{"compound": "GaAlPBi", "space_group": "Pmm2, No. 25", "method": "MS2", "remark": "doubtful: the gap is so narrow that the bands may be crossed or inverted", "theoretical band gap [eV]": 0.05}
{"compound": "Sb2Se2Te", "space_group": "R-3m, No. 166", "system": "strained +3% in shear between [11-20] and [0001]", "method": "M06", "remark": "doubtful: the step to a band edge, which was taken from another method's bands, may not hold here", "theoretical band gap [eV]": 1.48}
{"compound": "VSn3S5Se3", "space_group": "Pm", "method": "r2SCAN+rVV10", "theoretical band gap [eV]": 0.00}
{"compound": "K2PtS2", "space_group": "Cmc21, No. 36", "system": "at 1 GPa", "method": "DD-r2SCANH", "theoretical band gap [eV]": 2.99}
{"compound": "wurtzite-stannite CdCu2SiS4", "system": "fixed MnCu2SiS4 cell", "method": "DD-r2SCANH", "theoretical band gap [eV]": 2.55, "lab value": "unstrained CdCu2SiS4 (wurtz-stannite, Pmn21): band gap 2.45 eV (300 K, indirect)"}
{"compound": "Bi4P2Se3S", "space_group": "Cm, No. 8", "method": "HSE", "theoretical band gap [eV]": 0.51}
{"compound": "SrCu2O2", "space_group": "I41/amd", "system": "-1% uniaxial strain along [001]", "method": "B1WC", "theoretical band gap [eV]": 3.13, "lab value": "unstrained SrCu2O2 (tetragonal, I41/amd): optical gap 3.3 eV (direct, approximate)"}
{"compound": "GaAlO3", "space_group": "R3m", "system": "at 1.5 GPa", "method": "M06-2X", "theoretical band gap [eV]": 8.10, "lab value": "GaAlO3 (alloy, R-3c): band gap 6.45 eV (film, XPS energy-loss onset)"}
{"compound": "Na8SeS3", "space_group": "Pm-3m, No. 221", "method": "DFT-LDA", "theoretical band gap [eV]": 2.18}
{"compound": "MgZn2S2Se", "space_group": "P3m1, No. 156", "system": "fixed CdZn2S2Se cell", "method": "M11-L", "theoretical band gap [eV]": 1.84}
{"compound": "RbFeSe2", "space_group": "C2/c, No. 15", "method": "HSE", "theoretical band gap [eV]": 2.15}
{"compound": "Cs2KMoI6", "space_group": "Fm-3m", "method": "AM05", "theoretical band gap [eV]": 1.15}
{"compound": "Cs2Pd2PtSe4", "space_group": "Fmmm, No. 69", "system": "(010) biaxial strain, ε = -1.5%", "method": "rev-vdW-DF2", "theoretical band gap [eV]": 1.02}
{"compound": "hawleyite (cadmium sulfide)", "method": "HSE", "theoretical band gap [eV]": 2.12, "lab value": "band gap 2.42 eV (sphalerite, 298 K)"}
{"compound": "Ba2YAlO5", "space_group": "Imma, No. 74", "method": "HSE", "theoretical band gap [eV]": 4.55}
{"compound": "Sn2Si2Ge", "space_group": "Cm", "method": "DFT-LDA", "theoretical band gap [eV]": 0.00}